With PBEsol, we obtain for HfN4Ti3 [P4/mmm] an electron-phonon resistivity at 300 K of 20.9 uOhm cm.
Calculations on Os [P63/mmc] (at 1.5 GPa) with PBEsol yield an electron-phonon resistivity at 300 K of 6.8 uOhm cm. Measurements on Os (P63/mmc) at ambient pressure find a resistivity of 8.1 μΩ cm (polycrystal, 273 K, handbook value).
With PBEsol, we obtain for Al2TaTi [P4/mmm] (2 + 2 superlattice) an electron-phonon resistivity at 300 K of 25.2 uOhm cm.
Calculations on AlGaNAs [Pmm2] with PBEsol (remark: doubtful) yield an electron-phonon resistivity at 300 K of 65.4 uOhm cm.